formula; space group; method; band gap Eg neglecting spin-orbit coupling (r2SCAN) [eV]; observed
Sr2Mg(BO3)2; R-3m; r2SCAN; 5.19; Sr2Mg(BO3)2 (C2/m): optical gap = 7.21 eV (single crystal, UV cut-off edge in transmission)
Rb2PdTe2; Immm; r2SCAN; 0.83; -